Calculations on AlSbO4 in P2/c, #13 with G0W0 from r²SCAN yield a calculated G₀W₀ quasiparticle gap to which the spectrum is aligned of 5.23 eV and a calculated G0W0 band gap of 5.23 eV.
Calculations on ZrDy14CaSe6S18 in C2, #5 (gap: G0W0, wavelength: 589, thickness: 500) with G0W0 from r²SCAN (remark: 4f levels left out) yield a calculated G₀W₀ quasiparticle gap to which the spectrum is aligned of 1.72 eV and a calculated G0W0 band gap of 1.72 eV.
With G0W0 from r²SCAN, we obtain for Dy2Se3 in Pnma (remark: 4f levels left out) a calculated G₀W₀ quasiparticle gap to which the spectrum is aligned of 1.44 eV and a calculated G0W0 band gap of 1.44 eV.
Calculations on Mg3P2 in P-3m1, #164 with G0W0 from r²SCAN yield a calculated G₀W₀ quasiparticle gap to which the spectrum is aligned of 2.27 eV and a calculated G0W0 band gap of 2.27 eV. Experimentally, Mg3P2 (Ia-3) has a band gap of 1.6 eV (approximate value).
With G0W0 from r²SCAN, we obtain for TaDyN2Se in P3m1, #156 (remark: 4f levels left out) a calculated G₀W₀ quasiparticle gap to which the spectrum is aligned of 1.48 eV and a calculated G0W0 band gap of 1.48 eV.
With G0W0 from r²SCAN, we obtain for Ti3O3N2 in Cmcm, #63 a calculated G₀W₀ quasiparticle gap to which the spectrum is aligned of 2.83 eV and a calculated G0W0 band gap of 2.83 eV.
With G0W0 from r²SCAN, we obtain for MoO3 in R3c, #161 (gap: G0W0, wavelength: 193, thickness: 500) a calculated G₀W₀ quasiparticle gap to which the spectrum is aligned of 3.92 eV. In experiments on MoO3 (orthorhombic alpha-MoO3, Pnma), the band gap is 3.2 eV.
With G0W0 from r²SCAN, we obtain for BOF in Pca2_1, #29 (gap: G0W0, wavelength: 308, thickness: 500) a calculated G₀W₀ quasiparticle gap to which the spectrum is aligned of 13.37 eV.
Calculations on wolframite-type VInO4 in P2/c, #13 with G0W0 from r²SCAN yield a calculated G₀W₀ quasiparticle gap to which the spectrum is aligned of 3.09 eV and a calculated G0W0 band gap of 3.09 eV.
Calculations on Mg2Cd3Se5 in I-4m2 with G0W0 from r²SCAN yield a calculated G₀W₀ quasiparticle gap to which the spectrum is aligned of 2.68 eV and a calculated G0W0 band gap of 2.68 eV.
Calculations on MgPdO3 in R-3 (gap: G0W0, wavelength: 193, thickness: 500) with G0W0 from r²SCAN yield a calculated G₀W₀ quasiparticle gap to which the spectrum is aligned of 3.25 eV.
With G0W0 from r²SCAN, we obtain for zinc-blende GeSi in F-43m, #216 a calculated G₀W₀ quasiparticle gap to which the spectrum is aligned of 1.26 eV and a calculated G0W0 band gap of 1.26 eV. When Si0.5Ge0.5 (alloy, amorphous) is measured, the optical gap is 1.45 eV (film, hydrogenated a-Si,Ge:H, about 50 at.% Ge, glow discharge, Tauc plot).
Calculations on SnHf4Pt5S20 in C2/m, #12 (gap: G0W0, wavelength: 1310, thickness: 500) with G0W0 from r²SCAN yield a calculated G₀W₀ quasiparticle gap to which the spectrum is aligned of 2.04 eV.